Simulation summary

Compound & Space group & System & expt. & Theory & Remark & Largest spin moment on one atom [μB] \\
\hline
Cl$_{6}$Cs$_{2}$MnTl & - & thin (110)-oriented layer, about 8 Å thick, orientation given in the ordered crystal's axes, with iodine in place of the outermost chlorine & - & HSEsol & - & 4.208 \\
beta-Cu2V2O7 & C2/c & - & Cu2V2O7 (Fdd2): ordered moment 0.93 μB (for Cu, neutron diffraction) & r2SCAN+rVV10 & not the ground state & 0.688 \\
BaCuO$_{7}$P$_{2}$ & P$\bar{1}$, #2 & Lu substitutional on Ba, 1/4 substitution & - & DFT-r2SCAN & - & 0.651 \\
double perovskite CoO$_{6}$Pb$_{2}$Te & C2/m, #12 & - & CoO6Pb2Te (monoclinic ordered double perovskite, P21/c): ordered moment 2.43 μB (for Co, 5 K, neutron powder diffraction) & DFT-r2SCAN & - & 2.635 \\
orthorhombic perovskite F$_{3}$KMn & Pnma, #62 & - & ordered moment 4.8 μB (for Mn, 10 K, neutron powder diffraction) & r2SCAN+rVV10 & not the ground state & 4.440 \\
PuBr3-type Br$_{3}$Nd & - & nanosheet, 2-layer & - & HSE03 & - & 2.853 \\
BrCrTe & P$\bar{1}$, #2 & - & - & optB88-vdW & - & 3.172 \\
Mg2VI6 & C2/m & sheet, 2 layers & - & DFT (LDA) & - & 2.542 \\